DFT results

| formula | symmetry | system | theory | calculated bandgap energy [eV] | measured |
|---|---|---|---|---|---|
| Li₂GeBr₄ | I4/mmm | - | HSE06 | 1.76 | - |
| β-tridymite SiO₂ | - | strained +3.6% in shear between [1-100] and [0001] | DSH | 10.54 | SiO2 (P3221): optical gap = 8.5 eV (the onset of absorption, not the exciton's peak, at 80 K, by optical absorption, on a single crystal) |
| Cs₂Sr₂PAs | P4mm | - | PBE0 | 2.40 | - |
| ordered SnSe₁.₂₅S₀.₇₅ | Pm | - | rVV10 | 0.32 | - |
| MoPd5 | P-62m | - | MS-B86bl | 0.00 | - |
| Zr₂InN | P6₃/mmc | - | r2SCAN+SOC | 0.00 | - |
| HfCoNiSi3 | R3m | +1.5% biaxial strain in the (0001) plane, other dimensions held | vdW-DF | 0.00 | - |
| CAl4I6O | R3m | - | HSE06+D3(BJ) | 2.26 | - |